First-principles data

Calculations on GeSi3 (P2/m, monoclinic) (biaxial ε_∥ = -2.4%, (100) plane) with PBEsol (remark: without LO-TO splitting) yield a top zone-centre optical mode of 510 cm-1. When Si0.75Ge0.25 (diamond-type random alloy, Fd-3m) is measured, the highest zone-centre phonon is 502 cm⁻¹ (film, 300 K, Raman scattering).
Calculations on TaAg2KS4 (I-42m, tetragonal) with PET-OMAD-S (machine-learned potential) (remark: doubtful: it relaxed to a cell whose proportions differ from the given one's by over 8%; without LO-TO splitting) yield a top zone-centre optical mode of 421 cm-1.
Calculations on SnRbCsI6 (F-43m, cubic) with MACE-MPA-0 (machine-learned potential) (remark: without LO-TO splitting) yield a top zone-centre optical mode of 148 cm-1.
Calculations on Fe3TlSe3 (P63/m) with PET-OMat-S (machine-learned potential) (remark: without LO-TO splitting) yield a top zone-centre optical mode of 285 cm-1.